First-principles data

Compound & Symmetry & Case & Functional & Bulk modulus [GPa] & lab value \\
\hline
AlInN$_{2}$ & R$\bar{3}$m & +3.38% shear strain between [1-100] and [0001] & GGA-PBEsol & 214 & - \\
AlWTiC & P$\bar{6}$m2 & - & GGA-PBEsol & 187 & - \\
WVTaC$_{2}$ & R3m & - & r²SCAN & 298 & - \\
TaGeC2 & R3m & - & GGA-PBEsol & 181 & - \\
SnAuNa$_{2}$ & F$\bar{4}$3m & - & PET-OMAD-S (machine-learned potential) & 44 & - \\
L12 Au$_{3}$Pt & - & - & PET-OMAD-S (machine-learned potential) & 187 & - \\
rock-salt potassium fluoride & - & - & PET-OMAD-S (machine-learned potential) & 31 & bulk modulus 30.5 GPa (rocksalt, 293 K) \\
B2 nickel monoaluminide & - & - & GGA-PBEsol & 173 & bulk modulus 166 GPa \\
Hf$_{3}$BPb & Pm$\bar{3}$m & - & GGA-PBEsol & 129 & - \\
CaMgO$_{2}$ & R$\bar{3}$m & - & GGA-PBEsol & 132 & - \\
nickel sulphide & P4$_{2}$/mmc & - & GGA-PBEsol & 121 & NiS (phase not stated): bulk modulus 156 GPa \\
delafossite copper(I) gallium oxide & - & at 10 GPa & PET-OMAD-S (machine-learned potential) & 206 & CuGaO2 (delafossite, R-3m) at ambient pressure: bulk modulus 202 GPa (powder) \\